| compound | symmetry | case | theory | volume per atom [Å³/atom] | observed |
|---|---|---|---|---|---|
| V5W3Pd4 | I4mm | I4mm order with 67% unlike pairs | r²SCAN | 14 | - |
| Hf3S2Se2Te2 | P3m1 | - | r2SCAN+D3(BJ) | 26 | - |
| C4H8Cl2N8Zn | P21/c | at 6 GPa | PET-OMat-S+D3(BJ) (machine-learned potential) | 9 | C4H8Cl2N8Zn (P21/c) at ambient pressure: volume = 12.12 Å³/atom (293 K, diffraction) |
| Ba2FeCu3Ga10 | Cm | at 7.5 GPa | PET-OMAD-S (machine-learned potential) | 17 | - |